DFT results

At the HSE level, ordered Ga0.5Al0.5N (P4/nmm, #129) (at 2.5 gigapascals) shows a calculated smallest direct gap of 3.758 eV. According to GGA-PBEsol, TeO2 (Pmc21) (remark: doubtful: it includes the strain energy of another functional's geometry) has a formation energy of -0.82 eV/atom. Experiment gives TeO2 (P41212) a formation enthalpy of -322.7 kJ/mol. At the GGA-PBEsol level, Zr2TiCu (P4_2/mmc, #131) shows a lowest optical phonon at the zone centre (negative if imaginary) of 92.73 cm⁻¹. According to vdW-DF-cx, PtRh (Pmmn) has a density of states within about 0.2 eV of the Fermi level of 1.692 states/eV per atom and a mean Fermi velocity of 3.312 10⁵ m/s. At the HSE03 level, Ti2TaCN2 (Imm2) shows a calculated band gap of 0.00 eV. According to HSE06+D3(BJ), Cu2SnCl6 (R3, #146) (under biaxial strain of -3% in the (0001) plane) has a calculated smallest direct gap of 2.395 eV, an energy relative to the unstrained cell of 9.670 meV/atom and a mean in-plane stress, positive in tension of -2.483 GPa. At the r²SCAN level, CoNi2Ga3 (P4/mmm, #123) shows a volume of 11.8 Å³/atom. At the r²SCAN level, Cd2HgIn3Sb3S3 (Cm, #8) shows a formation energy of -0.39 eV/atom. At the HSE level, Ga2STe2 (Imm2) shows a calculated band gap of 2.40 eV. According to SOGGA, Ga2Al3P2Sb3 (R3m, #160) (at 3 gigapascals) has a volume of 24.0 Å³/atom. According to rev-vdW-DF2, YNi (Cmcm, #63) (remark: doubtful: it relaxed to a cell whose proportions differ from the given one's by over 8%) has a density of states within about 0.2 eV of the Fermi level of 0.759 states/eV per atom and a mean Fermi velocity of 3.839 10⁵ m/s. According to OFR2, TiMoRu2 (Cmcm, #63) (at the lattice parameters of TiTaRu2) has a calculated band gap of 0.00 eV.